DFT results

Compound	Symmetry	Functional	Volume by the RPA [Å³ per atom]	expt.
triclinic Na4SiO4	P-1, #2	the RPA on the volume (on PBEsol's orbitals)	12.78	volume = 12.71 Å³/atom (diffraction)
tetragonal Li2MgF4	P4122, #91	the RPA on the volume (on PBEsol's orbitals)	10.07	-